Task: estimate the DFT-HSE06 result for hexagonal LaAgCuIn3 (space group P-6m2, hexagonal) (remark: doubtful: it includes the strain energy of another functional's geometry).
Answer: formation energy -0.35 eV/atom

Q: What does DFT-r2SCAN give for tetragonal CdZn5S6 (space group P-4m2, tetragonal) (remark: without LO-TO splitting)?
A: The highest zone-center phonon frequency is 334 cm-1.

Task: estimate the DFT-r2SCAN result for SrPd2P4 (space group I4/mmm).
Answer: volume 19.4 Å³/atom

Task: estimate the DFT-PBEsol result for tetragonal ordered RuAl0.5Ga0.5 (space group P4/mmm, tetragonal).
Answer: formation energy -0.48 eV/atom

Task: estimate the AM05 result for Sc3Pt2Al (space group Immm).
Answer: density of states within about 0.4 eV of the Fermi level 0.636 states/eV per atom

Task: estimate the PET-OMAD-S (machine-learned potential) result for orthorhombic ordered In0.25Ga0.75As (space group Pmm2, orthorhombic) (biaxially strained by +0.5% in the (010) plane).
Answer: volume 24.2 Å³/atom

Task: estimate the DFT-PBEsol result for rhombohedral cesium niobate (space group R3m, rhombohedral) (remark: doubtful).
Answer: hole mass (harmonic mean over directions) 2.159 m_e

Task: estimate the DFT-r2SCAN result for L21 Fe2MnGa (space group Fm-3m) (remark: not the ground state).
Answer: net magnetic moment 1.96 μB/atom

Task: estimate the DFT (LDA) result for tetragonal Y2ScInO (space group P4/mmm, tetragonal).
Answer: formation energy -1.71 eV/atom

Measurements on FePt (tetraferroplatinum, tetragonal, P4/mmm) find a density of 15.16 g/cm³.
Q: What does DFT-r2SCAN give for orthorhombic iron platinum (space group Amm2, orthorhombic)?
A: The density is 14.87 g/cm³, the mean distance to the nearest neighbour is 2.586 Å, the lattice constant a is 4.368 Å, the lattice constant b is 7.969 Å, the lattice constant c is 4.832 Å and the mean distance from the Fe site to its 12 nearest neighbours is 2.707 Å.

Q: What does DFT-PBEsol give for tetragonal Mg5ZnO6 (space group P4/mmm, tetragonal) (at 6 GPa) (remark: without LO-TO splitting)?
A: The highest zone-center phonon frequency is 672 cm-1.

Q: What does DFT-PBEsol give for cubic Hf3TaCN3 (space group Pm-3m, cubic)?
A: The bulk modulus is 292 GPa.

As measured, NbCd3 (Pm-3m) has a volume of 18.72 Å³/atom (diffraction).
Q: What does SCAN give for cubic NbCd3 (space group Pm-3m, cubic)?
A: The volume is 19.1 Å³/atom.

Task: estimate the GFN1-xTB (tight binding) result for orthorhombic TiSi3C4 (space group Amm2, orthorhombic) (uniaxial [010] strain of +1.5%).
Answer: volume 11.4 Å³/atom

Q: What does rVV10 give for MoVSe4 (space group P-6m2)?
A: The lowest optical phonon at the zone centre (negative if imaginary) is 23.00 cm⁻¹.

Q: What does BEEF-vdW give for monoclinic ZnC2N2S2 (space group C2/m, monoclinic)?
A: The volume is 18.9 Å³/atom.

Task: estimate the DFT-r2SCAN result for tetragonal MgCu2GeSe4 (space group I-42m, tetragonal).
Answer: lattice constant a 5.720 Å, lattice constant c 11.06 Å, density 4.956 g/cm³, mean distance to the nearest neighbour 2.428 Å, shortest distance from Cu to its first shell of neighbours 2.408 Å and longest distance from Cu to its first shell of neighbours 2.408 Å

Task: estimate the DFT-PBEsol result for BaMn2As2O (space group P4/mmm).
Answer: density of states within about 0.4 eV of the Fermi level 0.572 states/eV per atom, spin polarisation near the Fermi level -27.78 %, highest zone-centre vibration of the computed cell 438.5 cm⁻¹ and largest spin moment on one atom 2.848 μB

Experiment gives unstrained SiO2 (C2/c) a volume of 11.45 Å³/atom (diffraction).
Task: estimate the PET-OMAD-S (machine-learned potential) result for coesite (silica) (biaxially strained by -1.2% in the (100) plane).
Answer: volume 11.4 Å³/atom

Q: What does MACE-MPA-0 (machine-learned potential) give for AlB2-type ScZn2?
A: The volume is 17.5 Å³/atom.

Q: What does WC give for rhombohedral BaVF6 (space group R-3m, rhombohedral)?
A: The largest spin moment on one atom is 0.922 μB.

Q: What does DFT-r2SCAN give for rhombohedral In2Al5P3As4 (space group R3m, rhombohedral) (uniaxial [0001] strain of -1.5%)?
A: The energy relative to the unstrained cell is 2.219 meV/atom and the uniaxial stress, positive in tension is -2.027 GPa.

Task: estimate the DFT-PBEsol result for MgLu2SiO6 (space group R-3).
Answer: mean electronic relative permittivity 4.189, long-wavelength refractive index (mean over directions) 2.047 and birefringence (extraordinary less ordinary index) -0.036

Q: What does SCAN give for cubic lithium hexafluorotitanate (space group Fm-3m, cubic) (remark: doubtful)?
A: The hole mass (harmonic mean over directions) is 3.064 m_e.

Q: What does PET-OMat-S (machine-learned potential) give for triclinic InGa5Sb4As2 (space group P1, triclinic)?
A: The lowest optical phonon at the zone centre (negative if imaginary) is 40.13 cm⁻¹.

Task: estimate the DFT-HSE06 result for V4CrMn (space group P4/mmm).
Answer: lowest optical phonon at the zone centre (negative if imaginary) 66.79 cm⁻¹

Task: estimate the r2SCAN+SOC result for tetragonal dihafnium silicide (space group I4/mcm, tetragonal).
Answer: volume 18.5 Å³/atom

Q: What does DFT-PBEsol give for HfSc3Co2 (space group Fmm2)?
A: The density of states within about 0.4 eV of the Fermi level is 1.148 states/eV per atom, the highest zone-centre vibration of the computed cell is 247.8 cm⁻¹ and the energy of mixing from Sc2Co and Hf2Co in the I4/mcm structure is 18.49 meV/atom.

Q: What does DSH give for Ba2LuO3F (space group P4/nmm)?
A: The theoretical smallest direct gap is 6.634 eV.

Q: What does r2SCAN+D3(BJ)+SOC give for hexagonal TiSTe (space group P-6m2, hexagonal) (using the MoSTe cell parameters) (remark: doubtful)?
A: The largest spin moment on one atom is 0.440 μB.

Q: What does MACE-MPA-0 (machine-learned potential) give for orthorhombic Mg2Cd2HgS5 (space group Imm2, orthorhombic)?
A: The shear modulus (Hill average) is 16.06 GPa, the Young's modulus (Hill average) is 43.64 GPa, the Poisson's ratio (Hill average) is 0.359, the longitudinal speed of sound in a polycrystal is 4.173 km/s, the transverse speed of sound in a polycrystal is 1.957 km/s and the elastic Debye temperature is 223.9 K.

Q: What does DFT (LDA) give for tetragonal MgNiP (space group P4/nmm, tetragonal)?
A: The density of states within about 0.2 eV of the Fermi level is 0.484 states/eV per atom, the shear modulus (Hill average) is 61.48 GPa, the Young's modulus (Hill average) is 158.0 GPa, the elastic constant C11 is 202.8 GPa, the elastic constant C12 is 65.60 GPa and the elastic constant C13 is 88.65 GPa.